When NbTi3O8 (space group C222) is calculated with MACE-MPA-0 (machine-learned potential), the volume is 12.3 Å³/atom.
When BiSb (space group P63mc) is calculated with MS2, the volume is 39.8 Å³/atom.
When wurtzite AlN (space group P63mc) is calculated with PET-MAD-S 1.6 (machine-learned potential), the volume is 10.4 Å³/atom. In the lab, it shows a volume of 10.43 Å³/atom (diffraction).
We ran CHGNet 0.3.0 (machine-learned potential) on TiBiFe2O6 (space group R3) (+3% (0001) biaxial strain) and found that its volume is 12.5 Å³/atom.
We ran r²SCAN+rVV10 on Zr2Sn2S7Se (space group P3m1) (pressurized to 0.5 GPa) and found that its volume is 23.0 Å³/atom.
When CuCl2 (space group P4/mmm) is calculated with DFT (LDA), the volume is 23.0 Å³/atom. In experiments on CuCl2 (C2/m), the volume is 21.92 Å³/atom (diffraction).
When HfPtTe4 (space group P2/m) is calculated with DFT (LDA), the volume is 26.7 Å³/atom.
When FeCoPdNi (space group Pmmm) (+3% (100) biaxial strain) is calculated with EAM (force field), the volume is 12.4 Å³/atom.
We ran CHGNet 0.3.0 (machine-learned potential) on SnSi6C7 (space group R3m) and found that its volume is 11.2 Å³/atom.
We ran DFT-PBEsol on rhombohedral GeTe (+1.6% (11-20) biaxial strain) and found that its volume is 26.9 Å³/atom. In the lab, unstrained GeTe (Fm-3m) shows a volume of 27.27 Å³/atom (diffraction).
When SnSi2Ge3 (space group Imm2) (+1.2% (001) biaxial strain) is calculated with DFT-PBE, the volume is 24.7 Å³/atom.
When RhPt (space group P-6m2) (pressurized to 8 GPa) is calculated with DFT (LDA), the volume is 13.7 Å³/atom.